Simulation summary

NaAgO (P-43m) was studied in PBEsol, where its DOS within ~0.4 eV of E_F equals 0.134 states/eV per atom and its energy relative to the ordered F-43m structure equals -23.79 meV atom⁻¹.

NbWGeSi3 (Amm2) was studied in rSCAN, where its DOS within ~0.2 eV of E_F equals 0.247 states/eV per atom.

Within LDA, Cd3SeTe2 (Imm2) (at 8 gigapascals) is found to have a calculated energy band gap of 0.9 eV.

Within HSE06@PBE, α-Ge3N4 ((0001) in-plane biaxial strain of -0.8%) is found to have a calculated minimum direct band gap of 3.915 eV.

Within r2SCAN, hawleyite (CdS) (under uniaxial strain of +2% in the [001] direction) is found to have an E_strained − E_unstrained of 0.798 meV atom⁻¹ and a stress along the uniaxial loading direction (positive for tension) of 0.565 GPa.

Sb4S3Se3 (Pm) (+1% uniaxial strain along [010]) was studied in LDA, where its electron effective mass equals 0.38 mₑ.

Within LDA, Zn2SSe (P3m1) (+0.75% biaxial strain in the (0001) plane) is found to have an electron effective mass of 0.14 mₑ.

Within SevenNet-l3i5 (machine-learned potential), cubic ScPb2TaO6 (Fm-3m) is found to have an average volume per atom of 14 A^3/atom.

Within PBE+D3(BJ), In3PSb2 (I-4m2) is found to have an average volume per atom of 32 A^3/atom.

Within LAK, Nb2O5 (Pmmn) (remark: doubtful: it includes the strain energy of another functional's geometry) is found to have an E − E(I4/mmm) of -168.5 meV atom⁻¹.

A two-dimensional structure of VSe2 (isotropic in-plane strain of +1%) was studied in PBE, where its calculated energy band gap equals 0.3 eV.

SrPbTi2O6 (I4mm) was studied in PBE (remark: doubtful), where its electron effective mass equals 0.73 mₑ.

Ag3AsS3 (R3c) was studied in r2SCAN, where its a-axis length equals 10.71 Å, its unit-cell edge length c equals 9.152 Å, its crystal density equals 5.416 g/cm³ and its average nearest-neighbour interatomic distance equals 2.349 Å. Measurements on it find a = 10.82, c = 8.69 Å (diffraction) and a density of 5.57 g/cm³ (proustite, pure).

Within rSCAN, wurtzite AlN (P63mc) is found to have an average volume per atom of 10 A^3/atom. In experiments on AlN (P63mc), the volume is 10.43 Å³/atom (diffraction).

B2NP (P3m1) (under uniaxial strain of +3% in the [0001] direction) was studied in GFN1-xTB (tight binding) (remark: without LO-TO splitting), where its ω_max(Γ) equals 904 1/cm.

MgZnO2 (P3m1) was studied in HSE06@PBE, where its calculated energy band gap equals 3.3 eV. Measurements on MgZnO2 (alloy, P63mc) find a band gap of 4.5 eV (film).

CaPbZr2O6 (Amm2) was studied in PBE (remark: doubtful: it includes the strain energy of another functional's geometry), where its ΔH_f equals -2.9 eV atom⁻¹.

Within LDA, Ge3Si3N8 (C2) is found to have an a-axis length of 9.316 Å, a unit-cell parameter b of 6.602 Å, a unit-cell edge length c of 6.542 Å, a crystal density of 4.791 g/cm³, an average nearest-neighbour interatomic distance of 1.754 Å and a conventional-cell β of 134.5 °.

Within SevenNet-0 (machine-learned potential), HfSnO4 (P-4m2) is found to have an average volume per atom of 12 A^3/atom.

Within PBEsol, wurtzite GaP is found to have a crystal density of 4.157 g/cm³, an average nearest-neighbour interatomic distance of 2.353 Å, an a-axis length of 3.834 Å, a unit-cell edge length c of 6.320 Å and a mean P-site bond distance (CN = 4) of 2.355 Å. In experiments on GaP (P63mc), a = 3.839, c = 6.34 Å (nanostructure, powder X-ray diffraction). In experiments on GaP (zincblende, F-43m), the density is 4.13 g/cm³ (300 K).

ZrV4N5 (I4/mmm) was studied in GFN1-xTB (tight binding) (remark: without LO-TO splitting), where its ω_max(Γ) equals 550 1/cm.

SnPbO2 (Cmc21) (+4.5% biaxial strain in the (001) plane, other dimensions held) was studied in vdW-DF-C09 (remark: doubtful), where its reciprocal of the direction-averaged inverse hole effective mass equals 1.858 mₑ.

Within PET-MAD-S 1.6 (machine-learned potential), GaAl2Bi3 (P3m1) is found to have a ΔH_f of 0.0 eV atom⁻¹.

In2GaP3 (P3m1) ((0001) plane strained biaxially by +2%, remaining dimensions unchanged) was studied in MACE-MPA-0 (machine-learned potential), where its E_strained − E_unstrained equals 9.571 meV atom⁻¹ and its avg. in-plane stress (+ = tension) equals 2.957 GPa.